{"formula": "MnSe", "sg": "P63/mmc", "case": "spins up-down-up-down", "xc": "HISS", "maximum site-projected spin moment [Bohr magnetons]": 4.345}
{"formula": "C12H24MnN6O2S4", "sg": "P21/c", "case": "at 4 GPa", "xc": "r2SCAN+D3(BJ)", "maximum site-projected spin moment [Bohr magnetons]": 4.262}
{"formula": "CrLiTe₂", "sg": "P-3m1", "case": "spins up-up-down", "xc": "mTASK", "maximum site-projected spin moment [Bohr magnetons]": 3.681, "experiment": "CrLiTe2 (P-3m1): ordered moment = 2.36 μB (for Cr, 4 K, neutron powder diffraction)"}
{"formula": "TbPtSb", "sg": "F-43m", "xc": "HSE06", "maximum site-projected spin moment [Bohr magnetons]": 5.934}
{"formula": "CoGe₂F₆", "sg": "P-1", "xc": "HSE06", "maximum site-projected spin moment [Bohr magnetons]": 2.790}
{"formula": "rutile vanadium(IV) oxide", "xc": "HSE06", "maximum site-projected spin moment [Bohr magnetons]": 0.892}
{"formula": "Li2EuGeS4", "sg": "I-42m", "case": "+1.5% biaxial strain in the (100) plane, other dimensions held", "xc": "HSE06", "maximum site-projected spin moment [Bohr magnetons]": 6.718}
{"formula": "NiBaS₂O₈", "sg": "R-3", "case": "on the lattice of BaNiSe2O8", "xc": "r²SCAN", "maximum site-projected spin moment [Bohr magnetons]": 1.752, "median optical excitation energy [eV]": 12.13}
{"formula": "Na2MoF6", "sg": "P-31m", "xc": "HSE06", "maximum site-projected spin moment [Bohr magnetons]": 1.747}
{"formula": "SnMnAgTlBr₆", "sg": "R3", "xc": "WC", "maximum site-projected spin moment [Bohr magnetons]": 4.378}
{"formula": "Cu₂MgCl₆", "sg": "C2/m", "xc": "r²SCAN", "maximum site-projected spin moment [Bohr magnetons]": 0.602}
{"formula": "MnN2O2", "sg": "P-3m1", "xc": "rSCAN", "maximum site-projected spin moment [Bohr magnetons]": 2.968}